Computed values

formula	space group	system	theory	remark	result	experimental value
U2Cu4As5	I4/mmm	-	GGA-PBEsol	-	average volume per atom 16.8 Å³/atom	-
Be4SeTe3	P-4m2, no. 115	P on the Te site (site 1 of 2), 1/24 substitution	MS1	doubtful: it includes the strain energy of another functional's geometry	ΔE_sub 1.03 eV	-
InGaAl3Sb5	Cm	-	GGA-PBEsol	-	average volume per atom 30.2 Å³/atom	-
MnAg3S4	I-42m	(100) surface, 8.4 Å film	PBEsol+DMFT	-	max. long-lived d moment (PM state) 3.409 Bohr magnetons; largest equal-time local magnetic moment of any d shell 3.621 Bohr magnetons	-
2H-TaS2	P63/mmc, no. 194	Mg on the Ta site, 1/8 substitution	rev-vdW-DF2	doubtful: the cells may differ in a second way, such as a distortion that only some of them made, so their differences needn't come from the stated change	electronic DOS in a window of about ±0.4 eV centered on the Fermi energy 0.555 states/eV per atom	-
SrAu2Zn2	I4/mmm, no. 139	Cd on the Zn site, x_Cd = 25%	r²SCAN	-	electronic DOS in a window of about ±0.4 eV centered on the Fermi energy 0.388 states/eV per atom	-
Y2WO6	P42/mnm, no. 136	Sr on the Y site, 1/8 substitution	MS2	doubtful: it includes the strain energy of another functional's geometry	ΔE_sub 4.34 eV	-
Ti2V4MoWSi4	Cm, no. 8	-	GGA-PBEsol	-	ΔEf -0.31 eV/atom	-
(100)-oriented Fe8Co2Si surface	C2/m, no. 12	13.7 Å thick film	HSEsol	-	vacuum work function 4.19 eV	-
MgGeSbAs	I212121	-	PET-OMAD-S (machine-learned potential)	-	compression modulus 46 GPa	-
Cd2Zn3S5	C2, no. 5	Al on the Zn site (site 2 of 2), 1/9 substitution	HSE06	-	calculated maximum bandgap in the neighbourhood of the Fermi energy 2.629 eV; calculated gap between the highest occupied and lowest unoccupied levels 0.000 eV	-
AlPSiS	P3m1	sheet, 3 layers	LDA	doubtful	ionization potential (IP) 6.32 eV	-
Cs2ScCoBr6	P-3m1, no. 164	-	LDA	-	magnetic moment per atom 0.20 μ_B/atom	-
cubic perovskite BaFeO3	-	Ta on the Ba site, 1/8 substitution	GGA-PBEsol	-	electronic DOS in a window of about ±0.4 eV centered on the Fermi energy 0.321 states/eV per atom; spin polarisation of the electronic states near the Fermi level -36.57 %; maximum local spin moment 2.856 Bohr magnetons	-
Bi4Se4I3Cl	Pm, no. 6	-	r²SCAN	doubtful: the cell and its end members may not have kept one structure	mixing energy relative to BiSeI and BiSeCl in the Pnma structure 8.333 meV per atom	-
NbSn2PtTe8	P2/m, no. 10	-	SCAN+rVV10	-	ΔEf -0.21 eV/atom	-
TaPt5	-	(110) film, about 14 Å thick ({311} on the underlying cubic axes), with Pd for the outermost Pt	BEEF-vdW	-	vacuum work function 5.05 eV	-
RbHS	Cmcm, no. 63	neutral native H interstitial, supercell size: 24 atoms	r²SCAN	-	total spin magnetic moment of the cell 1 Bohr magnetons; maximum local spin moment 0.478 Bohr magnetons	-
Na2HgBr4	Cmmm, no. 65	neutral missing Br atom (4-fold site), supercell size: 28 atoms	GGA-PBEsol	-	calculated maximum bandgap in the neighbourhood of the Fermi energy 1.710 eV; calculated gap between the highest occupied and lowest unoccupied levels 0.000 eV	-
Sr3LaFe4O12	Im-3m, no. 229	neutral interstitial C atom, vs. pure elements, 40 atoms/cell	r²SCAN	doubtful	ΔEf 2.45 eV	-
Li2ReBr6	P-31m, no. 162	two-dimensional (2D) nanosheet, 2-layer stack	HISS	not the ground state	conduction band minimum below the vacuum level 4.45 eV	-
Ga2Si2O7	C2/m	Pb substituting for Ga, 1 in 8	r²SCAN	-	lattice parameter along the a axis 6.391 angstrom; b 8.163 angstrom; lattice parameter c 4.647 angstrom; average nearest-neighbor distance at the 6-coordinate dopant site 2.396 angstrom; change in average atomic volume 2.659 %	-
LaRhGe2	Cmcm, no. 63	neutral missing Rh atom, supercell size: 32 atoms	r²SCAN	-	electronic DOS in a window of about ±0.4 eV centered on the Fermi energy 0.500 states/eV per atom	-
(101)-oriented Ag2HgI4 surface	I-42m, no. 121	11.3 Å thick film	HSE12s	-	calculated electronic band gap 2.76 eV	Ag2HgI4 (I-4): band gap 2.45 eV (nanostructure, diffuse reflectance)